Simulation summary

At the GW (G0W0@PBE) level, WMoSe4 [P-6m2] shows a calculated minimum direct energy gap of 1.791 eV. Measurements on WMoSe4 (alloy, P63/mmc) find a smallest direct gap of 1.6 eV (80 K, reflectance).

At the GW (G0W0@PBE) level, CsNbF6 [R-3, no. 148] (under uniaxial strain of -1% in the [0001] direction) shows a calculated minimum direct energy gap of 9.684 eV.

According to GGA-PBEsol, MgNb2O6 [Pbcn, no. 60] (+1.5% [100]/[010] shear strain) has a calculated minimum direct energy gap of 3.635 eV. Experiment gives unstrained MgNb2O6 (Pbcn) an optical gap of 4.2 eV (single crystal, 15 K, optical absorption edge).

At the B3LYP level, GaAl2N3 [Cmc21, no. 36] (using the InAl2N3 cell parameters) shows a calculated minimum direct energy gap of 4.197 eV. As measured, GaAl2N3 (alloy, P63mc) has a band gap of 4.87 eV (film, optical transmittance and reflectance).

At the PBE0 level, ordered AlP0.2As0.8 [Cm, no. 8] (using the Ga5PAs4 cell parameters) shows a calculated minimum direct energy gap of 3.634 eV.

According to HSE06@PBE, WZ InP (under uniaxial strain of +0.8% in the [1-100] direction) has a calculated minimum direct energy gap of 1.381 eV. Experimentally, InP (P63mc) has a band gap of 1.42 eV (nanostructure, 300 K, photoluminescence).

At the HSE06@PBE level, MgCl2 [P63/mmc, no. 194] shows a calculated minimum direct energy gap of 5.361 eV. Experiment gives MgCl2 (R-3m) a band gap of 9.2 eV.

At the GGA-PBEsol level, rutile SnO2 [P42/mnm, no. 136] (+0.8% (001) biaxial strain) shows a calculated minimum direct energy gap of 0.808 eV. Experimentally, unstrained SnO2 (tetragonal, P42/mnm) has a band gap of 3.54 eV (300 K).

According to HSE06@PBE, HfGeSi2O8 [C2/m, no. 12] has a calculated minimum direct energy gap of 5.204 eV.

According to DFT-LDA, As2Se3 [C2/m, no. 12] has a calculated minimum direct energy gap of 0.556 eV. Experimentally, As2Se3 (phase not stated) has a smallest direct gap of 2.2 eV (single crystal, optical absorption and photoconduction).

According to GLLB-SC, KLi6BiO6 [R-3m, no. 166] (+1.5% strain along the [1-100] axis, no transverse cell relaxation) has a calculated minimum direct energy gap of 3.328 eV.

According to HSE06@PBE, Li4AlGa3O8 [P1, no. 1] (+1.2% (001) biaxial strain) has a calculated minimum direct energy gap of 5.413 eV.